Simulation summary

rev-vdW-DF2 predicts that NbWS<sub>2</sub>Te<sub>2</sub> [#187] has an enthalpy of formation of -0.58 eV atom⁻¹.
PBE gives Ga<sub>2</sub>Al<sub>2</sub>SiO<sub>8</sub> [#12] a transverse wave speed c<sub>T</sub> in a polycrystalline solid of 4.717 km/s and a Debye temperature (elastic) of 719.7 K.
PET-OMat-S (machine-learned potential) predicts that a neutral Ge vacancy (site 2 of 9) in SnGe3 [P3m1] (36-atom cell, Sn-rich) has a formation energy of 2.12 eV.
Measurements on undoped CrSiTe3 (layered rhombohedral R-3) find a band gap of 0.4 eV (single crystal, 300 K, UV-visible absorption). rev-vdW-DF2 predicts that Sb substituting for Cr in CrSiTe3 [R-3] (1 in 6) has a computed largest E<sub>g</sub> near the Fermi energy of 0.250 eV and a computed HOMO-LUMO energy gap ΔE<sub>HL</sub> of 0.250 eV.
PBEsol gives CaCu5-type LaCu<sub>5</sub> an average DOS within approximately ±0.4 eV of the Fermi level of 0.618 states/eV per atom.
SevenNet-l3i5 (machine-learned potential) predicts that PtTe [#166] has an enthalpy of formation of -0.37 eV atom⁻¹.
LDA gives Zr<sub>Sc</sub> in ScS (scandium monosulphide) [#71] (-0.75% equibiaxial strain parallel to (110), Zr doping level 12.5%) an average DOS within approximately ±0.4 eV of the Fermi level of 0.511 states/eV per atom.
r2SCAN predicts that an isolated sheet of NbS<sub>2</sub> (niobium(IV) sulfide) [#186] (layer count 4) has a work function Φ of 5.46 eV.
r2SCAN predicts that N<sub>O</sub> in stishovite (silicon(IV) oxide) [#136] (sublattice concentration 1/16) has a substitution energy E<sub>sub</sub> of 4.70 eV.
r2SCANh predicts that ordered Hf<sub>0.25</sub>Zr<sub>0.25</sub>Ti<sub>0.5</sub>O<sub>2</sub> [#3] (remark: doubtful: it includes the strain energy of another functional's geometry) has an enthalpy of mixing ΔH<sub>mix</sub> from the P2/c end members ZrTiO<sub>4</sub> and HfTiO<sub>4</sub> of 0.219 meV atom⁻¹.
PBEsol gives a neutral Nb vacancy in AlNbO4 [Pnc2] (48-atom cell) an average nearest-neighbor outward relaxation at the defect site of 0.178 Å and a maximum host-atom displacement of 0.526 Å.
r2SCAN+D3(BJ)-ATM predicts that Vac<sub>Hf</sub> (q = 0) in monoclinic hafnium(IV) oxide [#14] (supercell size: 24 atoms) has a net spin magnetization integrated over the cell of 4 μ_B and a largest local magnetic moment (spin contribution) of 0.810 μ_B.